tetragonal Cd$_{2}$TeS (P$\bar{4}$m2, no. 115) by DFT-PBE -> CBM effective mass 0.06 mₑ
orthorhombic Sb$_{2}$S$_{3}$ (Pnma, no. 62) by SevenNet-l3i5+D3(BJ) (machine-learned potential) -> volume per atom 23 Å3/atom; vs observed: volume 24.36 Å³/atom (diffraction)
monoclinic NiMn$_{3}$Te$_{4}$ (P2/m, no. 10), Sb-for-Te substitution (next to 5 Mn and 1 Ni), 25% Sb by DFT-PBE -> cell length a 5.656 Å, cell length b 4.072 Å, length of lattice vector c 7.221 Å, mean distance between the dopant and its 6 nearest neighbours 2.747 Å, change in cell volume per atom -3.027 %
hexagonal Bi$_{2}$AuAgSr$_{2}$ (P$\bar{6}$m2, no. 187) by PET-OMAD-S (machine-learned potential) -> arithmetic mean of the Voigt and Reuss shear moduli 23.59 GPa, VRH-averaged elastic modulus E 59.64 GPa, elastic tensor component C$_{11}$ 106.0 GPa, elastic tensor component C$_{12}$ 48.03 GPa, elastic tensor component C$_{13}$ 20.68 GPa, elastic tensor component C$_{33}$ 41.95 GPa
MgI$_{2}$, Cl-for-I substitution in a sheet, 1 in 24 by DFT-PBE -> E$_{vac}$ − E$_{CBM}$ 2.8 eV
rutile GeO$_{2}$, (100) face, 8.8 Å film by HSE06@PBE -> theoretical smallest direct gap 4.152 eV; vs observed: bulk GeO2 (rutile, P42/mnm): band gap 4.68 eV
rhombohedral Ta$_{2}$LiNaO$_{6}$ (R3, no. 146) by MACE-MPA-0 (machine-learned potential) -> bulk modulus 71 GPa
hexagonal ZnTe (P6$_{2}$22, no. 180), neutral vacancy on the Te sublattice, 24-atom cell by HSE06@PBE -> theoretical widest band gap in the vicinity of the Fermi level 1.060 eV, theoretical gap between the highest occupied and lowest unoccupied levels 1.060 eV; vs observed: undoped ZnTe (zincblende, F-43m): band gap 2.3 eV
TiO$_{2}$-II, neutral vacancy on the O sublattice, 24-atom cell, O-rich by DFT-PBE (remark: doubtful: it includes the strain energy of another functional's geometry) -> defect formation enthalpy ΔH$_{f}$ 5.2 eV
Ga2AlAs3 (P2) by BLYP -> theoretical widest band gap in the vicinity of the Fermi level 0.484 eV, theoretical gap between the highest occupied and lowest unoccupied levels 0.484 eV
B20 NiSi, (110) face, 9.6 Å film by DFT-PBE -> N(E) within ~0.2 eV of E$_{F}$ 0.433 states/eV per atom
trigonal HfSiC$_{2}$ (P3m1, no. 156), In-for-Si substitution (site 3 of 3), 1 in 9 by DFT-PBEsol -> cell length a 3.316 Å, length of lattice vector c 16.68 Å, mean distance between the dopant and its 4 nearest neighbours 2.237 Å, change in cell volume per atom 2.360 %